BaCoSn3 (space group I4mm, no. 107)
functional: r²SCAN
states at the Fermi level per eV per atom of its element (Ba 5d): 0.21
states at the Fermi level per eV per atom of its element (Co 3d): 0.96
states at the Fermi level per eV per atom of its element (Sn 5s): 0.050
states at the Fermi level per eV per atom of its element (Sn 5p): 0.23

ScNiP2 (space group P4/nmm, no. 129)
functional: r²SCAN
nearest neighbours (Ni–P): 2.24 Å
nearest neighbours (P–P): 2.55 Å
nearest neighbours (Sc–P): 2.73 Å

Ba2GdPaO6 (space group Fm-3m, no. 225), gadolinium-155 Mössbauer spectra
functional: r²SCAN
isomer shift against a source in SmPd3 (Gd): 0.42 mm/s
quadrupole coupling (Gd): 0.00 mm/s

CuFeV4O12 (space group C2, no. 5)
functional: r2SCAN+U
electron density of states mass: 5.1 m_e
effective density of conduction states at 300 K: 2.9e+20 per cm³
distance to the next conduction band of its spin: 0.05 eV
hole mass: 30 m_e
hole density of states mass: 15 m_e
effective density of valence states at 300 K: 1.5e+21 per cm³

CuGa2Te3I (space group Cm, no. 8)
functional: r2SCAN+rVV10
quadrupole coupling size (I): 857 MHz
highest NQR line (I): 239 MHz

Ce3PuO8 (space group Cmmm, no. 65)
functional: r²SCAN
effective density of valence states at 300 K: 4.4e+20 per cm³
distance to the next valence band of its spin: 0.18 eV
distance to the valence top of the other spin: 1.21 eV

MnB12H12 (space group C2/m, no. 12)
functional: r2SCAN+rVV10 shifted to the HSE06 gap
refractive index at long wavelengths: 1.88
electronic permittivity: 3.55
refractive index at 589 nm: 1.92
birefringence at long wavelengths: 0.103
birefringence at 589 nm: 0.116
Abbe number: 38

Lu5Si3 (space group P63/mcm, no. 193)
functional: r²SCAN
volume: 22.2 Å³ per atom
lab value: volume 22.35 Å³/atom (diffraction)

MgScInI6 (space group P312, no. 149)
functional: r2SCAN+rVV10
distance to the next valence band: 1.02 eV

SrMnZrN3 (space group P21/m, no. 11)
functional: r²SCAN
hole mass (along b): 0.41 m_e
hole mass (along [101]): 1.2 m_e
hole mass (at 6° from [10−1]): 33 m_e

AgMgNiCl6 (space group C2/c)
functional: r2SCAN+U
states at the Fermi level per eV per atom of its element (Ag 4d): 0.15
states at the Fermi level per eV per atom of its element (Ni 3d): 0.040
states at the Fermi level per eV per atom of its element (Cl 3p): 0.085

Zr3Ni2Cu4 (space group P-62m)
functional: r²SCAN
wavelength (dip in reflectance): 670 nm
reflectance (dip in reflectance): 50 %